Simulation summary

r2SCAN gives LaAuCu4 (F-43m) an a of 7.239 angstrom.
r2SCAN predicts that Ge substituting for Sn in SrSnTeO6 (P312) (1 in 6) has an a of 5.278 angstrom, a lattice constant c of 5.380 angstrom, an average bond length at the dopant site (6 nearest neighbors) of 1.914 angstrom and a ΔV_atom/V_atom of -1.292 %.
PBEsol gives Hf incorporated on the Y sublattice in FeIn5Y (Pmmm) (1/4 substitution) an a of 4.505 angstrom, a b-axis length of 4.502 angstrom, a lattice constant c of 7.409 angstrom, an average bond length at the dopant site (12 nearest neighbors) of 3.157 angstrom and a ΔV_atom/V_atom of -1.702 %.
r2SCAN gives Cu incorporated on the Ag sublattice in Ag2AuCa4 (R-3m) (1/8 substitution) an a of 5.150 angstrom, a lattice constant c of 25.24 angstrom, an average bond length at the dopant site (8 nearest neighbors) of 3.099 angstrom and a ΔV_atom/V_atom of -0.921 %.
r²SCAN+D3(BJ) predicts that C incorporated on the Ga sublattice in beta-gallium(II) sulfide (P63/mmc) (25% C doping) has an a of 3.559 angstrom, a lattice constant c of 14.64 angstrom, an average bond length at the dopant site (4 nearest neighbors) of 2.197 angstrom and a ΔV_atom/V_atom of -6.298 %.
r2SCAN predicts that HfNi4Si2 (P42/mnm) has an a of 6.896 angstrom and a lattice constant c of 3.631 angstrom.
r2SCAN predicts that Cd incorporated on the Pd sublattice (5-fold site) in Ge4Pd3PtY2 (C222) (1/9 substitution) has an a of 5.985 angstrom, a b-axis length of 6.002 angstrom, a lattice constant c of 10.39 angstrom, an average bond length at the dopant site (5 nearest neighbors) of 2.659 angstrom and a ΔV_atom/V_atom of 1.950 %.
r2SCAN gives P incorporated on the Te sublattice (site 2 of 3) in Ba2GaTe4 (P21/m) (1/16 substitution) an a of 8.133 angstrom, a b-axis length of 6.699 angstrom, a lattice constant c of 9.910 angstrom, an avg. dopant–NN distance of 2.243 angstrom and a ΔV_atom/V_atom of -1.532 %.
r2SCAN predicts that Ge substituting for P in In4N2PAs (P3m1) (1 in 4) has an a of 3.866 angstrom, a lattice constant c of 12.92 angstrom, an average bond length at the dopant site (4 nearest neighbors) of 2.533 angstrom and a ΔV_atom/V_atom of 0.315 %.
r2SCAN predicts that AlCa2GeP (P-1) has an a of 4.218 angstrom, a b-axis length of 6.631 angstrom and a lattice constant c of 8.522 angstrom.
r2SCAN predicts that Ge2RuW (Fm-3m) has an a of 6.133 angstrom, a mass per unit volume of 12.39 g/cm3, an average nearest-neighbour interatomic distance of 2.656 angstrom and a minimum atomic pair distance r_min of 2.656 angstrom.
r²SCAN+rVV10 gives TcBr3 (technetium tribromide) (Pmmn) an a of 6.008 angstrom, a b-axis length of 11.03 angstrom and a lattice constant c of 6.373 angstrom. Experiment gives it a = 5.976, b = 11.062, c = 6.387 Å (149 K, diffraction, on the paper's own axes).